Within PBEsol, tetragonal CaGa3Zn in I-4m2, tetragonal is found to have a lowest zone-center optical phonon frequency (negative if imaginary) of 60.88 cm-1.
Within PET-OMat-S (machine-learned potential), CaCo2Si2 in I4/mmm is found to have a highest phonon frequency at q = 0 for the cell used in the calculation of 380.5 cm-1.
Within LDA, L12 FeNi3 in Pm-3m, cubic is found to have a net spin moment of 1.16 μ_B/atom. In experiments on it, the saturation moment per atom is 1.2 μB (Cu3Au type, ordered, approximate).
Within r2SCAN, trigonal GaIn2Te3 in P-3m1, trigonal is found to have a V/N of 28.7 A^3/atom.
Within HSE06+D3(BJ), 3R-tungsten(IV) sulfide (+3.6% strain applied along the [11-20] axis) is found to have a calculated band gap of 1.38 eV. As measured, unstrained WS2 (3R, R3m) has an optical gap of 2.07 eV.
rhombohedral BiBr6Na2Rb in R3, rhombohedral was studied in PET-MAD-S 1.6 (machine-learned potential), where its elastic constant C44 equals 6.56 GPa, its Poisson's ratio (Voigt–Reuss–Hill average) equals 0.340, its longitudinal sound speed in the polycrystalline material equals 2.392 km/s, its polycrystalline shear wave velocity equals 1.179 km/s and its Debye temperature (elastic) equals 120.9 K.
Within PET-OMat-S (machine-learned potential), hexagonal GaGeN2Ti4 in P-6m2, hexagonal is found to have a GH of 90.65 GPa, a VRH Young's modulus of 227.0 GPa, an elastic constant C11 of 256.1 GPa, an elastic constant C12 of 85.97 GPa, an elastic constant C13 of 111.7 GPa and an elastic constant C33 of 241.6 GPa.
Within HSE06+D3, trigonal Al2Se3Te2Zn2 in P-3m1, trigonal is found to have a lowest zone-center optical phonon frequency (negative if imaginary) of -89.89 cm-1.
Within PBEsol, trigonal As6B2GaIn3 in P3m1, trigonal is found to have a lowest zone-center optical phonon frequency (negative if imaginary) of 28.87 cm-1.
Within r2SCAN, monoclinic OSe2VY in C2/m, monoclinic (at 10 GPa) is found to have a lowest zone-center optical phonon frequency (negative if imaginary) of 93.26 cm-1.
orthorhombic ordered Mg0.75Zn0.25O in Cmmm, orthorhombic (+1% biaxial strain parallel to (001)) was studied in LDA, where its calculated band gap equals 3.48 eV.
Within MACE-MPA-0 (machine-learned potential), tetragonal H2LaO2Y in P-4m2, tetragonal is found to have a V/N of 13.5 A^3/atom.
Within PBEsol, zincblende aluminium arsenide (at 6 GPa) (remark: without LO-TO splitting) is found to have a highest phonon wavenumber at q = 0 (without LO–TO splitting) of 384 cm-1. When AlAs (zinc blende, F-43m) at ambient pressure is measured, the highest zone-centre phonon is 363 cm⁻¹ (Raman).
Within r2SCAN, rhombohedral BeCdS4Zn2 in R3m, rhombohedral (-1.5% biaxial strain parallel to (0001)) is found to have a (0001) out-of-plane strain of 0.895 %.
tetragonal MoPdZn2 in P4/mmm, tetragonal (with the lattice vectors of NbPdZn2) was studied in PBEsol (remark: doubtful: it relaxed to a cell whose proportions differ from the given one's by over 8%), where its density of states within about 0.2 eV of the Fermi energy equals 0.530 states/eV per atom, its ⟨vF⟩ equals 4.998 10⁵ m/s, its ħω_p (directional average) equals 5.610 eV, its ωp (basal plane) equals 5.900 eV, its Drude plasma energy ħω_p along the c axis equals 4.979 eV and its ⟨ρλ⟩ (orientational average) equals 9.216 10⁻¹⁶ Ω m².
orthorhombic InSc2Zn in Pmmm, orthorhombic was studied in MACE-MPA-0 (machine-learned potential), where its V/N equals 20.8 A^3/atom.